With HSE, we obtain for CoMnSe₂ in R3m a computed band gap of 2.5 eV.
With HSE, we obtain for Ag₆V₂O₇ in P1 a computed minimum direct band gap of 1.39 eV.
With the free ion's multiplets, we obtain for Eu2O2Te in I4/mmm a theoretical free-ion effective moment per f ion at 300 K of 3.1 μ_B.
Calculations on CeIrSi in Pnma with r²SCAN yield an average volume per atom of 19 Å³/atom. Experiment gives CeIrSi (P213) a volume of 20.75 Å³/atom (diffraction).
With PBEsol+DMFT at 1200 K with a fixed double counting, paramagnetic, we obtain for Fe₇Al in Im-3m (double counting: fixed, kelvin: 1200) a DMFT-calculated electronic gap of the paramagnet of 0.0 eV, a largest dynamically screened local magnetic moment along a single axis in the paramagnetic phase (DMFT) of 2.1 μ_B and a largest unscreened (instantaneous) local moment along one axis within DMFT of 2.49 μ_B.
With r²SCAN+rVV10, we obtain for MnCu₃Ge₂ in P4mm a net spin moment of 0.6 μB per atom.
Calculations on LaSbTe in P4/nmm with r²SCAN+rVV10 yield a mass per unit volume of 6.92 g/cm³, a formation energy ΔEcp relative to the most competing phases of 6 meV/atom, a crystal binding energy relative to isolated atoms of 4.67 eV/atom and a D(EF) of 0.23 per eV per atom.
Calculations on CsCaAcTe₃ in Cmcm with r²SCAN yield a net spin moment of 0.0 μB per atom.